[DFT-PBEsol] silicon(IV) oxide [Ibam], Ir_Si (site 1 of 2), 1-in-12 replacement (remark: doubtful): calculated widest DOS gap near the Fermi level EF = 1.108 eV [experiment: undoped SiO2 (phase not stated): band gap 9.0 eV (indirect)]
[r2SCAN+D3(BJ)-ATM] La2Pt3As [Fmmm], P substituting for As, 1 in 6: density of states within about 0.4 eV of the Fermi energy = 0.432 states/eV per atom
[DFT-PBEsol] LaCu₆Si₂ [P4/mmm]: E_form = -0.31 eV per atom
[rMS-RPBEl] NbO-type tungsten mononitride, C_N, 1-in-12 replacement: density of states within about 0.4 eV of the Fermi energy = 0.285 states/eV per atom
[DFT-PBEsol] SrIrSi [P4/nmm], (100) slab, 10.2 Å thick film: electron work function = 3.17 eV
[vdW-DF-cx] AgCl₄ [C2/m] (remark: doubtful: it relaxed to a cell whose proportions differ from the given one's by over 8%): E_form = -0.48 eV per atom
[vdW-DF-cx] NaBGeO₄ [I4̄], (100) slab, 7.2 Å thick film: ionisation energy = 5.00 eV
[hybrid DFT (HSE06)] Ag2CdSiS4 [I-42m], (100) surface, 13.8 Å film: conduction band minimum below the vacuum level = 4.94 eV
[SOGGA] Na3AuO2 [P42/mnm], (100) surface, 14.5 Å film: conduction band minimum below the vacuum level = 1.85 eV
[BEEF-vdW] Ni₃AuSb₈ [R3̄], (0001) slab, 10.9 Å thick film: electron work function = 4.59 eV
[DFT-PBEsol] Rb₂MoBr₅I [I4mm], V_Mo⁰, 36-atom supercell, elemental reference states: energy of formation = 2.60 eV
[DFT-PBEsol] NbRh [P4/mmm]: density of states within about 0.4 eV of the Fermi energy = 0.858 states/eV per atom
[LAK] YAl [Pm-3m], neutral Al-on-Y antisite, 32-atom cell, Al-rich (remark: doubtful: it includes the strain energy of another functional's geometry): energy of formation = 0.32 eV
[hybrid DFT (HSE06)] NaScTi₂O₆ [R3]: calculated band-gap energy = 4.82 eV
[DFT (r2SCAN)] D019 Fe₃Ga [P6₃/mmc], Sc_Ga, 1-in-6 replacement: a = 5.227 angstrom, c-axis lattice parameter = 4.255 angstrom, average distance from the impurity site to the 12 nearest atoms = 2.692 angstrom, ΔV/V (per-atom volumes) = 3.261 %
[hybrid DFT (HSE06)] Hf₃Zr₂CN₄ [I4/mmm], (110) slab, 4.5 Å thick film: calculated band-gap energy = 0.00 eV
[DFT-PBEsol] LuVO₃ perovskite, (001) slab, 10.3 Å thick film: electron work function = 3.23 eV
[DFT (LDA)] LaNiSi₂ [R3̄m]: density of states within about 0.2 eV of the Fermi energy = 0.410 states/eV per atom, average Fermi velocity = 5.293 10⁵ m/s
[r2SCANh] nickel tungsten oxide [P2/c], H_O (next to 1 Ni and 2 W), 6.25% H doping (remark: not the ground state): calculated widest DOS gap near the Fermi level EF = 1.995 eV, calculated energy separation between the highest filled and lowest empty states = 0.875 eV, total spin magnetic moment of the cell = 7 μB, max. atomic spin moment ms = 1.726 μB [experiment: NiWO4 (P2/c): optical gap 3.0 eV (from a Tauc plot that assumes an indirect gap, at room temperature, by optical absorption, on a platelet of compacted powder)]
[DFT (r2SCAN)] ScVCr₂O₆ [R3], Hᵢ⁰, 40-atom supercell, elemental reference states (remark: doubtful): energy of formation = 1.13 eV
[hybrid DFT (HSE06)] HfPdCuGa [F-43m], Zr substituting for Hf, 1 in 8: ΔE_sub = -0.18 eV
[ωB97X] CdZn₆O₇ [Imm2], V_O⁰ (site 4 of 4), 28 atoms/cell: calculated widest DOS gap near the Fermi level EF = 6.484 eV, calculated energy separation between the highest filled and lowest empty states = 6.484 eV
[DFT (LDA)] TiRhCoSn [F4̄3m], (110) slab, 4.4 Å thick film (remark: not the ground state): calculated band-gap energy = 0.00 eV
[SCAN+rVV10] Ir4Cu [I4/m], (101) surface, 12.8 Å film (remark: doubtful: it includes the strain energy of another functional's geometry): E_surf = 3.36 J m⁻²